Computed values

## monoclinic Br₂ICl [C2/m]
TPSSh results
computed E_gap: 2.07 eV

## orthorhombic ScZrY₂P₂ [Immm], under biaxial strain of +1.6% in the (001) plane
OFR2 results
computed E_gap: 0.00 eV

## chalcopyrite GaAgTe₂, -0.75% strain applied along the [110] axis
GW (G₀W₀@HSE06) results
computed E_gap: 1.43 eV
lab value: unstrained GaAgTe2 (I-42d): band gap 1.15 eV

## Ta4WN5 [P-6m2]
r2SCAN+SOC results
computed E_gap: 0.00 eV